Relaxed structures from a DFT study of interstitial Co in CeO2 (Fm-3m)

They can include metastable forms and reference structures, such as a clean host or a free molecule. Learned potentials proposed many of the starting structures, and made any amorphous part.

A periodic cell (Ce20CoO40, charge +3), relaxed in r2SCAN with forces of up to 0.20 eV/Å left:
61
Lattice="-2.7188 5.4377 8.1565 8.1565 5.4377 2.7188 -8.1565 5.4377 -2.7188" pbc="T T T"
O -6.76 6.801 -1.455
Ce -2.716 2.715 -0.004
Ce -5.396 5.415 -0.021
Ce -0.014 5.422 0.03
Ce -2.721 8.157 -0.002
O -6.631 6.602 1.216
O -4.049 4.048 1.345
O 1.339 6.786 1.322
O -4.113 9.526 1.349
O -1.336 4.069 1.403
O 1.376 4.089 1.39
O 4.056 4.115 1.357
O -3.966 6.77 1.376
O -1.337 6.759 1.356
O -1.406 9.482 1.362
O 1.324 9.51 1.45
O -6.942 9.157 1.506
Ce 0.074 2.637 2.574
Ce -2.713 5.426 2.703
Ce 2.734 5.451 2.678
Ce 8.113 5.461 2.736
Ce -5.301 8.08 2.668
Ce -0.032 8.117 2.715
Co -8.156 8.156 2.715
Ce -2.747 10.836 2.686
O -7.137 9.366 3.913
O 4.075 6.774 4.045
O 1.357 6.667 4.053
O -4.121 6.778 4.097
O -1.416 6.778 4.067
O 6.767 6.768 4.127
O 1.362 9.35 4.104
O -4.157 9.527 4.082
O -1.406 9.533 4.058
O -3.998 12.223 4.067
O -9.682 9.711 4.218
O -1.018 12.383 4.236
O -1.194 3.929 4.393
Ce 2.753 8.12 5.414
Ce 0.068 10.707 5.369
Ce -0.066 5.604 5.501
Ce -2.755 8.193 5.457
Ce -5.407 10.912 5.464
Ce -2.856 13.669 5.483
O 1.197 12.38 6.478
O -1.213 12.593 6.64
O -6.768 9.543 6.744
O -4.107 6.823 6.802
O 1.407 6.778 6.814
O -1.361 6.962 6.765
O -4.076 9.537 6.826
O 1.417 9.532 6.804
O 4.122 9.533 6.773
O -1.355 9.644 6.815
O -4.044 12.225 6.803
O -6.749 12.266 6.789
Ce 0.032 8.197 8.157
Ce 2.71 10.887 8.167
Ce -0.073 13.672 8.291
O 3.966 9.54 9.494
O 1.336 12.246 9.467

A periodic cell (Ce20CoO40, charge +3, atomic moments summing to 2 μB), relaxed in r2SCAN with forces of up to 0.31 eV/Å left:
61
Lattice="-2.7188 5.4377 8.1565 8.1565 5.4377 2.7188 -8.1565 5.4377 -2.7188" pbc="T T T"
O -6.779 6.786 -1.401
Ce -2.722 2.718 -0.019
Ce -5.425 5.429 -0.009
Ce -0.024 5.432 -0.001
Ce -2.721 8.157 -0.018
O -4.07 4.049 1.319
O -1.344 4.074 1.306
O -4.031 6.764 1.34
O -1.353 6.775 1.332
O 1.34 6.78 1.298
O -4.134 9.505 1.345
O -1.403 9.502 1.335
O 1.373 4.093 1.382
O -6.75 6.727 1.372
O 4.057 6.8 1.375
O 1.335 9.525 1.362
Ce 0.013 2.703 2.538
Ce -2.71 5.423 2.698
Ce 2.736 5.444 2.682
Ce -5.298 8.053 2.709
Co -8.161 8.157 2.699
Ce -0.031 8.154 2.671
Ce -2.764 10.836 2.671
O -7.042 9.271 3.893
O 1.355 6.713 4.025
O -9.568 9.584 4.025
O -1.392 9.598 4.047
O -4.011 12.232 4.048
O -1.397 4.136 4.089
O -4.035 6.784 4.086
O 4.079 6.762 4.055
O 6.775 6.765 4.103
O -1.372 6.882 4.053
O 1.366 9.429 4.052
O -4.151 9.515 4.07
O 1.13 3.829 4.222
O -1.122 12.479 4.224
Ce -0.082 5.599 5.418
Ce 2.736 8.117 5.389
Ce -2.742 8.195 5.448
Ce 0.077 10.715 5.419
Ce -5.4 10.91 5.446
Ce -2.864 13.696 5.409
O -1.137 12.483 6.615
O -6.781 9.545 6.734
O 1.389 12.178 6.746
O 1.387 6.714 6.79
O -4.091 6.824 6.8
O -1.373 6.88 6.786
O 1.366 9.43 6.784
O -4.084 9.55 6.783
O 4.03 9.527 6.752
O -1.361 9.599 6.813
O -6.759 12.247 6.784
O -4.031 12.245 6.772
Ce -2.738 5.441 8.128
Ce 2.702 10.891 8.137
Ce 0.024 8.157 8.164
Ce -0.019 13.607 8.299
O 1.345 9.536 9.504
O 4.025 9.548 9.495

A periodic cell (Ce20CoO40, charge +3, atomic moments summing to 3.9 μB), relaxed in r2SCAN with forces of up to 0.16 eV/Å left:
61
Lattice="-2.7188 5.4377 8.1565 8.1565 5.4377 2.7188 -8.1565 5.4377 -2.7188" pbc="T T T"
O -6.781 6.791 -1.377
Ce -2.72 2.719 -0.004
Ce -5.437 5.438 0
Ce -2.717 8.156 -0.003
O -4.069 4.068 1.343
O -1.346 4.086 1.329
O -1.358 6.787 1.348
O 1.378 4.094 1.362
O 4.076 4.086 1.367
O -6.808 6.803 1.399
O -4.052 6.769 1.359
O 1.339 6.779 1.35
O 4.064 6.788 1.385
O -4.087 9.511 1.364
O -1.38 9.518 1.35
O 1.343 9.52 1.372
Ce 0.02 2.727 2.57
Ce -2.7 5.418 2.712
Ce 2.725 5.421 2.722
Ce -5.285 8.11 2.717
Co -8.153 8.152 2.713
Ce -0.027 8.159 2.691
Ce -2.726 10.878 2.701
O -6.961 9.355 3.967
O -9.507 9.512 4.036
O -1.333 4.068 4.116
O -4.059 6.786 4.091
O -1.373 6.84 4.067
O 1.362 6.765 4.052
O 4.084 6.777 4.076
O 6.795 6.779 4.091
O -4.114 9.519 4.084
O 1.371 9.478 4.071
O -1.382 9.562 4.064
O -4.043 12.232 4.067
O 1.236 3.939 4.173
O -1.199 12.391 4.181
Ce -0.037 5.602 5.426
Ce 2.743 8.136 5.408
Ce 0.038 10.709 5.444
Ce -2.869 13.64 5.434
Ce -2.744 8.175 5.461
Ce -5.429 10.873 5.45
O -1.232 12.374 6.694
O 1.382 6.748 6.807
O -4.088 6.807 6.807
O -1.371 6.836 6.799
O -6.795 9.534 6.776
O -4.083 9.535 6.794
O -1.362 9.547 6.817
O 1.373 9.469 6.804
O 4.06 9.525 6.778
O -6.776 12.233 6.802
O -4.067 12.238 6.787
O 1.337 12.242 6.755
Ce -2.726 10.892 8.147
Ce 0.027 8.152 8.179
Ce 2.7 10.892 8.158
Ce -0.021 13.585 8.3
O 4.051 9.542 9.509
Ce 5.437 10.871 10.868

A periodic cell (Ce20CoO40, charge +1, atomic moments summing to 2 μB), relaxed in r2SCAN with forces of up to 0.18 eV/Å left:
61
Lattice="-2.7188 5.4377 8.1565 8.1565 5.4377 2.7188 -8.1565 5.4377 -2.7188" pbc="T T T"
O -6.768 6.78 -1.36
O -4.083 6.787 -1.348
Ce -2.699 2.72 0.001
Ce -5.421 5.454 0.008
Ce -2.704 8.156 0
O 1.39 4.072 1.31
O -1.319 9.525 1.349
O -4.063 4.09 1.353
O -1.36 4.088 1.369
O -4.059 6.787 1.363
O -1.358 6.809 1.362
O 1.362 6.801 1.407
O -6.835 6.939 1.416
O -3.995 9.525 1.375
O 1.366 9.529 1.364
Ce 0.047 2.746 2.6
Ce -2.69 5.432 2.713
Ce 2.743 5.436 2.729
Co -8.137 8.147 2.716
Ce -5.31 8.185 2.703
Ce 0.004 8.165 2.709
Ce -2.68 10.894 2.718
O 1.449 4.152 4.022
O -9.455 9.382 4.031
O -6.845 9.455 3.96
O -1.206 4.014 4.142
O -4.085 6.789 4.086
O -1.366 6.792 4.067
O 4.114 6.814 4.084
O 6.826 6.791 4.082
O 1.377 6.872 4.099
O -4.066 9.53 4.094
O -1.364 9.509 4.062
O 1.382 9.564 4.072
O -4.06 12.221 4.064
O -1.284 12.284 4.193
Ce 0.041 5.549 5.416
Ce 2.758 8.169 5.422
Ce -10.856 10.858 5.429
Ce -5.443 10.858 5.442
Ce -2.724 8.141 5.456
Ce -0.008 10.758 5.46
Ce -2.814 13.566 5.451
O 1.243 12.288 6.741
O -4.062 6.783 6.801
O -1.347 6.752 6.804
O 1.396 6.796 6.814
O -1.344 9.444 6.778
O -6.792 9.522 6.792
O -4.08 9.499 6.792
O 1.397 9.513 6.808
O 4.12 9.525 6.787
O -4.126 12.224 6.783
O -1.413 12.167 6.851
Ce -2.712 10.874 8.149
Ce 0.03 8.145 8.169
Ce 2.723 10.879 8.159
Ce -0.014 13.568 8.274
O 1.39 9.506 9.514
O 4.088 9.523 9.513
O 1.395 12.226 9.51

A periodic cell (Ce20CoO40, charge +2, atomic moments summing to 3 μB), relaxed in r2SCAN with forces of up to 0.24 eV/Å left:
61
Lattice="-2.7188 5.4377 8.1565 8.1565 5.4377 2.7188 -8.1565 5.4377 -2.7188" pbc="T T T"
O -6.788 6.784 -1.366
O -4.077 6.793 -1.352
O -4.088 4.094 -1.345
Ce -2.719 2.718 -0.004
Ce -5.443 5.458 0.017
Ce -2.719 8.156 -0.002
O -1.354 4.086 1.342
O -1.357 6.794 1.346
O -1.359 9.518 1.346
O -4.072 4.083 1.354
O 1.376 4.088 1.358
O 4.076 4.08 1.367
O -4.063 6.786 1.366
O 1.343 6.785 1.356
O 4.072 6.787 1.372
O -6.853 6.859 1.423
O -4.068 9.527 1.365
O 1.35 9.527 1.361
Ce 0.007 2.718 2.588
Ce -2.698 5.418 2.713
Ce 2.72 5.431 2.731
Co -8.157 8.156 2.716
Ce -5.315 8.152 2.729
Ce -0.015 8.159 2.691
Ce -2.7 10.892 2.713
O -6.866 9.448 4.017
O -9.46 9.452 4.009
O -1.294 4.02 4.129
O 1.304 4.013 4.139
O -4.071 6.783 4.088
O -1.369 6.806 4.065
O 1.365 6.801 4.066
O 4.089 6.793 4.076
O 6.807 6.78 4.057
O -4.076 9.527 4.086
O -1.37 9.513 4.064
O 1.368 9.511 4.069
O -4.079 12.222 4.065
O -1.29 12.301 4.134
Ce 0 5.559 5.434
Ce 2.743 8.152 5.411
Ce -0.001 10.752 5.436
Ce -5.456 10.856 5.437
Ce -2.841 13.599 5.422
Ce -2.742 8.16 5.458
O -1.305 12.298 6.731
O 1.294 12.291 6.741
O -4.084 6.791 6.796
O -1.367 6.801 6.8
O 1.371 6.799 6.804
O -4.089 9.519 6.793
O -1.364 9.51 6.803
O 1.369 9.505 6.804
O 4.071 9.528 6.782
O -4.088 12.223 6.786
Ce -2.719 10.879 8.139
Ce -2.713 16.292 8.133
Ce 0.015 8.152 8.179
Ce 2.698 10.894 8.157
Ce -0.007 13.593 8.282
O 4.063 9.526 9.504

A periodic cell (Ce20CoO40, charge +4, atomic moments summing to 1 μB), relaxed in r2SCAN with forces of up to 0.13 eV/Å left:
61
Lattice="-2.7188 5.4377 8.1565 8.1565 5.4377 2.7188 -8.1565 5.4377 -2.7188" pbc="T T T"
O -6.754 6.784 -1.416
Ce -2.744 2.718 -0.029
Ce -5.431 5.431 -0.021
Ce -0.042 5.408 0.029
Ce -2.719 8.179 -0.019
O -4.082 4.073 1.303
O -6.779 6.754 1.327
O -4.04 6.779 1.345
O -1.379 6.778 1.345
O 1.316 6.784 1.283
O -4.082 9.543 1.346
O -1.39 9.504 1.348
O -1.362 4.082 1.398
O 1.361 4.086 1.358
O 4.043 4.123 1.352
O -6.886 9.248 1.435
O 1.334 9.516 1.436
Ce 0.043 2.667 2.52
Co -8.062 8.044 2.607
Ce 2.724 5.449 2.678
Ce 8.116 5.45 2.709
Ce -2.745 5.45 2.663
Ce -5.26 8.129 2.679
Ce -0.039 8.123 2.689
Ce -2.729 10.864 2.685
O -7.14 9.272 3.82
O 1.351 6.716 4.037
O 4.071 6.788 4.043
O -1.411 6.732 4.056
O -4.105 6.799 4.075
O 6.765 6.784 4.077
O 1.364 9.422 4.078
O -1.409 9.488 4.05
O -4.154 9.55 4.088
O -4.009 12.249 4.058
O -9.67 9.68 4.189
O -1.108 12.314 4.162
O -1.119 3.842 4.376
Ce 2.754 8.123 5.395
Ce 0.035 10.656 5.385
Ce -0.06 5.595 5.475
Ce -2.76 8.174 5.455
Ce -5.384 10.935 5.476
Ce -2.856 13.669 5.461
O 1.251 12.319 6.534
O -1.132 12.576 6.545
O -6.802 9.569 6.708
O 4.139 9.552 6.75
O 1.403 6.728 6.803
O -4.117 6.816 6.775
O -1.359 6.94 6.771
O -4.094 9.532 6.827
O 1.411 9.485 6.795
O -1.371 9.627 6.808
O -4.01 12.235 6.797
O -6.747 12.27 6.791
Ce 2.701 10.892 8.148
Ce 0.038 8.175 8.156
Ce -0.077 13.666 8.283
O 3.966 9.544 9.472
O 1.322 12.255 9.465

A periodic cell (Ce20CoO40, charge +4, atomic moments summing to 2.9 μB), relaxed in r2SCAN with forces of up to 0.22 eV/Å left:
61
Lattice="-2.7188 5.4377 8.1565 8.1565 5.4377 2.7188 -8.1565 5.4377 -2.7188" pbc="T T T"
O -6.765 6.786 -1.392
Ce -2.724 2.722 -0.005
Ce -5.417 5.422 0.006
Ce -0.027 5.432 0.023
Ce -2.718 8.157 -0.004
O -4.072 4.044 1.332
O -1.34 4.073 1.316
O 1.336 6.784 1.311
O 1.378 4.092 1.393
O 4.063 4.102 1.366
O -6.756 6.729 1.387
O -4.032 6.76 1.359
O -1.353 6.777 1.353
O 4.051 6.807 1.398
O -4.136 9.495 1.364
O -1.404 9.501 1.353
O 1.331 9.528 1.401
O -7.052 9.228 1.525
Ce 0.016 2.705 2.518
Ce -2.705 5.419 2.707
Ce 2.738 5.442 2.695
Ce -5.262 8.041 2.725
Co -8.12 8.115 2.688
Ce -0.034 8.149 2.7
Ce -2.77 10.836 2.68
O -7.1 9.216 3.872
O 1.351 6.698 4.043
O -1.397 4.133 4.099
O -4.029 6.788 4.099
O 4.076 6.755 4.068
O 6.774 6.762 4.121
O -1.375 6.886 4.077
O 1.37 9.422 4.083
O -4.166 9.516 4.083
O -9.592 9.619 4.077
O -1.389 9.613 4.069
O -3.987 12.239 4.072
O -1.075 12.505 4.249
Ce -0.098 5.616 5.428
Ce 2.75 8.102 5.409
Ce 0.092 10.675 5.449
Ce -2.873 13.717 5.431
Ce -2.744 8.204 5.467
Ce -5.376 10.926 5.479
O -1.085 12.534 6.599
O -6.782 9.557 6.737
O 1.392 6.678 6.803
O -4.093 6.833 6.814
O -1.365 6.899 6.792
O 1.376 9.41 6.797
O 4.038 9.529 6.77
O -4.077 9.558 6.802
O -1.353 9.616 6.831
O 1.404 12.168 6.772
O -6.749 12.251 6.803
O -4.005 12.259 6.792
Ce -2.741 5.456 8.147
Ce 0.038 8.155 8.173
Ce 2.702 10.891 8.159
Ce -0.028 13.617 8.34
O 4.02 9.553 9.51

A periodic cell (Ce20CoO40, charge +5), relaxed in r2SCAN with forces of up to 0.32 eV/Å left:
61
Lattice="-2.7188 5.4377 8.1565 8.1565 5.4377 2.7188 -8.1565 5.4377 -2.7188" pbc="T T T"
O -6.75 6.78 -1.359
Ce -2.748 2.715 -0.049
Ce -5.407 5.401 -0.048
Ce -0.055 5.412 0.036
Ce -2.725 8.187 -0.012
O -4.089 4.073 1.285
O -4.098 6.78 1.341
O 1.306 6.79 1.268
O -1.384 4.1 1.389
O 1.355 4.095 1.359
O 4.044 4.122 1.356
O -1.406 6.789 1.35
O -6.885 6.867 1.434
O -6.879 9.237 1.427
O -1.383 9.51 1.355
O 1.34 9.517 1.437
O -4.077 9.559 1.35
Ce 0.007 2.701 2.47
Co -7.986 7.963 2.53
Ce -2.769 5.468 2.657
Ce 2.732 5.471 2.661
Ce 8.116 5.451 2.718
Ce -0.039 8.118 2.692
Ce -5.211 8.169 2.71
Ce -2.73 10.869 2.673
O -7.157 9.225 3.773
O 1.348 6.723 4.035
O 4.067 6.798 4.03
O -1.413 6.712 4.067
O -4.103 6.81 4.082
O 6.754 6.794 4.066
O -1.409 9.469 4.061
O 1.369 9.467 4.077
O -4.139 9.567 4.098
O -3.99 12.263 4.058
O -9.678 9.68 4.193
O -1.092 12.3 4.15
O -1.076 3.799 4.387
Ce 2.754 8.117 5.394
Ce 0.006 10.597 5.42
Ce -0.062 5.59 5.482
Ce -2.761 8.16 5.471
Ce -5.361 10.95 5.479
Ce -2.843 13.682 5.468
O 1.262 12.306 6.518
O -1.09 12.579 6.496
O -6.811 9.574 6.691
O 4.146 9.557 6.749
O 1.41 6.709 6.807
O -4.116 6.809 6.778
O -1.353 6.932 6.796
O -4.097 9.536 6.831
O 1.409 9.464 6.806
O -1.382 9.607 6.826
O -3.997 12.244 6.803
O -6.736 12.263 6.797
Ce 0.042 8.161 8.173
Ce 2.719 10.879 8.158
Ce -0.092 13.668 8.264
O 1.316 12.256 9.443
O 3.965 9.545 9.478

A periodic cell (Ce20CoO40, charge +5, atomic moments summing to 1.9 μB), relaxed in r2SCAN with forces of up to 0.15 eV/Å left:
61
Lattice="-2.7188 5.4377 8.1565 8.1565 5.4377 2.7188 -8.1565 5.4377 -2.7188" pbc="T T T"
O -6.751 6.8 -1.415
Ce -5.425 5.393 -0.055
Ce -2.749 2.727 -0.041
Ce -0.052 5.449 0.01
Ce -2.749 8.183 -0.002
O -4.08 4.068 1.293
O 1.371 4.127 1.338
O -6.923 6.693 1.28
O -1.422 6.802 1.35
O 1.296 6.803 1.278
O -1.368 4.125 1.37
O 4.041 4.116 1.367
O -4.135 6.778 1.353
O -6.878 9.207 1.431
O -4.081 9.548 1.363
O -1.391 9.52 1.358
O 1.335 9.519 1.437
Ce 0.049 2.759 2.442
Co -8.048 8.033 2.598
Ce -2.773 5.469 2.657
Ce 2.728 5.458 2.678
Ce 8.116 5.467 2.722
Ce -0.048 8.123 2.702
Ce -5.254 8.165 2.719
Ce -2.721 10.855 2.67
O -7.166 9.261 3.81
O 1.349 6.697 4.036
O 4.077 6.783 4.034
O -1.414 6.722 4.057
O -4.104 6.82 4.088
O 6.767 6.816 4.086
O 1.376 9.395 4.1
O -1.404 9.492 4.074
O -4.157 9.561 4.087
O -3.92 12.265 4.066
O -0.86 12.274 4.128
O -9.689 9.669 4.191
O -1.129 3.799 4.362
Ce 2.782 8.103 5.394
Ce -0.065 5.586 5.466
Ce -2.755 8.17 5.464
Ce 0.051 10.571 5.464
Ce -5.372 10.941 5.476
Ce -2.88 13.73 5.509
O 1.26 12.305 6.509
O -1.154 12.549 6.503
O -6.81 9.558 6.692
O 1.434 6.708 6.794
O -4.116 6.832 6.786
O -1.344 6.924 6.77
O 1.428 9.448 6.826
O -4.09 9.554 6.818
O -1.372 9.593 6.834
O 4.132 9.575 6.76
O -6.747 12.249 6.798
O -4.028 12.267 6.806
Ce 0.051 8.145 8.175
Ce 2.697 10.909 8.16
Ce -0.093 13.654 8.265
O 3.952 9.569 9.494
O 1.309 12.254 9.454

A periodic cell (Ce20CoO40, charge +5, atomic moments summing to 3.8 μB), relaxed in r2SCAN with forces of up to 0.39 eV/Å left:
61
Lattice="-2.7188 5.4377 8.1565 8.1565 5.4377 2.7188 -8.1565 5.4377 -2.7188" pbc="T T T"
O -6.742 6.799 -1.281
Ce 0 0.046 0.02
Ce -2.706 2.73 -0.008
Ce -5.377 5.415 -0.027
Ce -0.027 5.447 0.016
Ce -2.701 8.203 0.006
O -4.055 4.062 1.299
O -1.348 4.139 1.349
O 1.36 4.095 1.299
O -4.119 6.78 1.344
O 1.31 6.801 1.31
O 4.052 4.105 1.374
O -1.398 6.817 1.361
O 4.047 6.844 1.38
O -3.996 9.526 1.386
O 1.377 9.524 1.428
O -1.334 9.558 1.36
O -6.912 7.019 1.548
Ce 0.039 2.843 2.543
Ce 2.722 5.445 2.719
Ce -2.735 5.454 2.697
Co -8.178 7.668 2.688
Ce -0.044 8.149 2.693
Ce -5.203 8.18 2.676
Ce -2.702 10.888 2.699
O -7.298 8.919 3.563
O 1.429 4.178 3.993
O -1.294 4.013 4.129
O -4.088 6.843 4.079
O -1.405 6.791 4.068
O 4.103 6.77 4.085
O 6.802 6.848 4.138
O 1.333 6.866 4.058
O -1.403 9.495 4.077
O 1.412 9.534 4.08
O -9.624 9.646 4.148
O -4.184 9.573 4.094
O -3.972 12.297 4.08
O -1.163 12.322 4.26
Ce -0.068 5.569 5.376
Ce 2.781 8.08 5.401
Ce -2.773 8.152 5.474
Ce 0.061 10.425 5.497
Ce -5.324 10.977 5.509
Ce -2.879 13.774 5.451
O -6.787 9.569 6.675
O -1.186 12.481 6.658
O 1.412 6.525 6.794
O -4.102 6.831 6.813
O -1.353 6.879 6.803
O 1.395 9.274 6.822
O -1.371 9.539 6.828
O -4.066 9.565 6.826
O 4.063 9.592 6.764
O 1.292 12.005 6.767
O -6.723 12.255 6.818
O -3.988 12.3 6.812
Ce 0.031 8.089 8.212
Ce 2.681 10.89 8.173
Ce -0.066 13.63 8.372
O 3.998 9.588 9.507

A periodic cell (Ce20CoO40, charge +5), relaxed in r2SCAN with forces of up to 0.20 eV/Å left:
61
Lattice="-2.7188 5.4377 8.1565 8.1565 5.4377 2.7188 -8.1565 5.4377 -2.7188" pbc="T T T"
O -6.783 6.898 -1.331
O -4.48 3.606 -0.908
Ce -5.419 5.564 0
Ce -2.66 8.119 -0.043
Ce -2.517 2.778 0.058
O 1.258 9.673 1.192
O -1.262 4.072 1.343
O 1.361 4.11 1.322
O -1.266 6.792 1.294
O -4.052 6.9 1.33
O -6.79 6.6 1.43
O -4.043 9.548 1.398
O -1.418 9.51 1.375
O -3.935 4.238 1.525
O 1.553 7.087 1.508
O 3.916 6.66 1.576
Ce 2.739 5.012 2.717
Ce -2.687 5.466 2.731
Co 2.739 7.716 2.719
Ce -0.165 8.215 2.658
Ce -0.016 2.678 2.759
Ce -5.379 8.11 2.784
Ce -2.655 10.849 2.759
O 1.803 9.042 3.624
O 1.561 6.662 3.859
O 3.925 7.088 3.93
O -1.333 4.116 4.044
O -9.458 9.562 3.961
O -4.032 12.268 3.979
O 1.362 3.911 4.143
O -4.065 6.804 4.113
O -1.303 6.849 4.066
O 6.741 6.793 4.142
O -3.981 9.531 4.082
O -1.23 9.577 4.086
O -6.735 9.601 4.163
O -1.352 12.265 4.159
Ce -5.335 10.965 5.334
Ce 0.026 5.454 5.394
Ce -2.697 8.157 5.438
Ce -2.7 13.665 5.439
Ce -0.062 10.964 5.538
Ce 2.772 8.276 5.612
O 1.391 6.867 6.711
O 1.335 9.601 6.712
O -6.765 12.037 6.724
O -4.046 12.264 6.716
O -4.093 6.849 6.81
O -1.332 6.804 6.765
O -1.417 9.534 6.793
O -4.167 9.578 6.79
O 4.061 9.563 6.913
O -1.364 12.267 6.893
O 1.366 12.302 6.884
Ce -0.014 13.711 7.982
Ce -2.711 5.464 8.146
Ce -0.022 8.113 8.094
Ce -2.741 10.852 8.117
Ce 2.732 10.889 8.201
O 1.395 9.347 9.453
O 4.095 9.555 9.549

A periodic cell (Ce20CoO40, charge +5), relaxed in r2SCAN with forces of up to 0.27 eV/Å left:
61
Lattice="-2.7188 5.4377 8.1565 8.1565 5.4377 2.7188 -8.1565 5.4377 -2.7188" pbc="T T T"
O -6.727 6.683 -1.358
O -4.139 4.137 -1.341
Ce -0.028 0.257 0.01
Ce -2.715 2.778 0.012
Ce 0.06 5.262 0.036
Ce -5.332 5.517 0.038
Ce -2.894 8.247 0.002
O -0.984 7.175 0.934
O 0.995 9.136 0.933
O 1.402 3.949 1.329
O -1.461 9.664 1.341
O -4.061 4.118 1.377
O -1.351 4.231 1.377
O -6.71 6.818 1.352
O -3.98 6.825 1.368
O -4.153 9.533 1.352
O 1.49 6.658 1.49
Ce 0.069 2.739 2.722
Ce -2.766 5.44 2.739
Ce 2.724 5.469 2.725
Ce -5.459 8.201 2.729
Ce -2.719 10.874 2.668
Ce 0.008 8.133 2.785
O 1.383 9.551 3.909
O -1.34 4.096 4.021
O -1.4 6.79 3.96
O 4.094 6.835 4.032
O -4.084 12.219 3.988
O 1.326 4.107 4.098
O -4.141 6.82 4.075
O 6.83 6.952 4.08
O -6.824 9.539 4.094
O -4.086 9.532 4.07
O -1.34 9.487 4.06
O -1.288 12.199 4.087
O 1.312 6.817 4.154
Ce -2.702 13.595 5.08
Ce 0.07 10.811 5.334
Ce 0.004 5.463 5.403
Ce 2.709 8.145 5.372
Ce -2.734 8.197 5.391
Ce -5.438 10.894 5.395
O -1.343 6.839 6.742
O 1.381 9.505 6.688
O -3.91 12.497 6.721
O -1.583 14.826 6.743
O -4.07 6.802 6.77
O 1.377 6.784 6.805
O -4.092 9.577 6.782
O -1.319 9.611 6.757
O 4.069 9.554 6.777
O 1.263 12.207 6.777
O -6.728 12.278 6.793
O -1.578 12.489 7.128
Co -2.772 13.695 7.788
Ce 0.053 8.157 8.091
Ce 2.688 10.928 8.09
Ce 0.185 13.583 8.207
O 1.425 9.576 9.446
O 1.459 12.289 9.482
O 4.219 9.431 9.665

A periodic cell (Ce20CoO40, charge +4, atomic moments summing to 1 μB), relaxed in r2SCAN with forces of up to 0.27 eV/Å left:
61
Lattice="-2.7188 5.4377 8.1565 8.1565 5.4377 2.7188 -8.1565 5.4377 -2.7188" pbc="T T T"
O -4.168 4.072 -1.366
O -6.822 6.807 -1.428
O -4.107 6.757 -1.267
Ce -2.676 8.12 -0.163
Ce -5.558 5.385 -0.075
Ce -2.78 2.78 -0.024
O -1.233 6.682 1.229
O -4.17 4.285 1.343
O -6.747 6.75 1.323
O 1.272 9.52 1.33
O -1.413 4.015 1.367
O 1.365 4.094 1.359
O 4.056 4.058 1.395
O 1.446 6.773 1.384
O 4.079 6.784 1.364
O -1.503 9.271 1.49
O -3.897 9.64 1.546
O -3.717 7.259 1.733
Ce 0.036 2.791 2.68
Ce -2.75 5.376 2.712
Ce 2.724 5.445 2.729
Ce 0.132 8.086 2.665
Co -2.746 8.6 2.718
Ce -2.746 11.274 2.719
Ce -5.623 8.082 2.774
O -1.778 7.256 3.703
O -3.992 9.276 3.945
O -1.596 9.642 3.89
O 1.408 4.048 4.092
O -1.325 4.288 4.086
O 1.25 6.749 4.114
O 6.808 6.797 4.07
O 3.991 6.969 4.063
O -9.481 9.51 4.081
O -6.766 9.52 4.105
O 1.254 9.486 4.069
O -4.14 12.24 4.085
O -1.324 12.41 4.094
O -4.258 6.683 4.206
Ce -0.061 10.88 5.431
Ce 0.058 5.39 5.514
Ce 2.631 8.227 5.469
Ce -5.497 10.912 5.468
Ce -2.711 13.663 5.461
Ce -2.824 8.126 5.598
O -1.39 6.762 6.702
O -4.109 12.258 6.708
O -4.169 9.549 6.756
O -1.392 9.493 6.757
O 1.304 9.531 6.8
O 4.076 9.455 6.788
O -1.418 12.223 6.787
O 1.218 12.209 6.774
O -4.098 6.819 6.886
O 1.33 6.809 6.864
Ce -2.712 5.47 8.122
Ce -2.734 10.869 8.143
Ce -0.03 8.172 8.155
Ce 2.686 10.874 8.17
Ce -0.031 13.565 8.155
O 4.109 9.544 9.558

A periodic cell (Ce20CoO40, charge +4, atomic moments summing to 2.9 μB), relaxed in r2SCAN with forces of up to 0.28 eV/Å left:
61
Lattice="-2.7188 5.4377 8.1565 8.1565 5.4377 2.7188 -8.1565 5.4377 -2.7188" pbc="T T T"
O -4.132 4.098 -1.372
O -6.823 6.803 -1.4
O -4.093 6.803 -1.265
Ce -2.649 8.191 -0.177
Ce -5.512 5.416 -0.068
Ce -0.027 0.021 -0.008
Ce -2.785 2.764 -0.013
O -1.268 6.786 1.241
O 1.352 4.085 1.35
O -4.163 4.21 1.347
O -6.707 6.798 1.344
O 1.337 9.532 1.343
O -1.392 4.055 1.375
O 4.058 4.089 1.389
O 1.417 6.779 1.374
O -1.404 9.447 1.385
O -3.916 9.486 1.542
O -3.708 7.128 1.736
Ce 0.128 8.126 2.638
Ce 0.016 2.751 2.692
Ce -2.723 5.291 2.741
Ce 2.708 5.449 2.707
Co -2.728 8.368 2.734
Ce -2.774 11.16 2.691
Ce -5.616 8.188 2.791
O -1.702 7.094 3.778
O -1.62 9.462 3.85
O 1.39 4.092 4.081
O -1.328 4.169 4.103
O 1.241 6.785 4.097
O 6.772 6.833 4.084
O 3.98 6.886 4.051
O -9.519 9.53 4.089
O -4.076 9.456 4.064
O 1.245 9.526 4.06
O -6.832 9.555 4.089
O -4.121 12.276 4.061
O -1.328 12.279 4.092
O -4.233 6.793 4.182
Ce -5.468 10.905 5.449
Ce -2.711 13.63 5.448
Ce 0.005 5.429 5.498
Ce 2.637 8.202 5.461
Ce -0.027 10.905 5.455
Ce -2.85 8.141 5.614
O -1.398 6.792 6.728
O -1.403 9.524 6.737
O -4.094 12.258 6.72
O 1.323 6.816 6.846
O -4.154 9.548 6.814
O 1.307 9.541 6.792
O 4.058 9.496 6.784
O -1.399 12.239 6.8
O 1.253 12.245 6.772
O -4.125 6.81 6.874
Ce -2.737 10.884 8.141
Ce -0.03 8.177 8.152
Ce 2.674 10.892 8.161
Ce -0.026 13.595 8.154
O 4.095 9.553 9.496
O 1.343 12.242 9.508
